Calculated properties

When NpB2C (R-3m) is measured, the ordered moment is 0.3 μB (for Np, 4 K, 237Np Mössbauer spectroscopy). Calculations on NpB2C (R-3m) with PBEsol+SOC (remark: doubtful) yield a D(E) averaged from about 0.4 eV below to about 0.4 eV above E_F of 1.038 states/eV per atom, a largest local spin magnetic moment μ_spin of 2.340 Bohr magnetons and a largest magnitude of the atomic orbital moment μ_L of 2.115 Bohr magnetons. With r2SCAN, we obtain for cubic MgNi2Ga (Fm-3m, #225) a volume per atom of 13 Å3/atom. With PBEsol, we obtain for tetragonal RuPt2Ni2Ga5 (P4mm, #99) a ΔE_f of -0.4 eV/atom. Calculations on trigonal Ni2Mn (P-3m1, #164) with HISS (remark: not the ground state) yield a net magnetization of 1.7 μ_B/atom. Calculations on TiTaIrRu5 (Pmm2) with PET-OMat-S (machine-learned potential) yield a ΔE_f of -0.3 eV/atom. Calculations on monoclinic ScHfTi2N4 (P2/m, #10) with WC yield a D(E) averaged from about 0.2 eV below to about 0.2 eV above E_F of 0.372 states/eV per atom. With SCAN, we obtain for orthorhombic LiMgFeO3 (Imm2, #44) (-0.75% [001] uniaxial strain) a largest local spin magnetic moment μ_spin of 4.050 Bohr magnetons. In experiments on Lu2Si2O7 (C2/m), the volume is 12.51 Å³/atom (293 K, diffraction). Calculations on Lu2Si2O7 (Fd-3m) with MACE-MPA-0 (machine-learned potential) yield a volume per atom of 10 Å3/atom.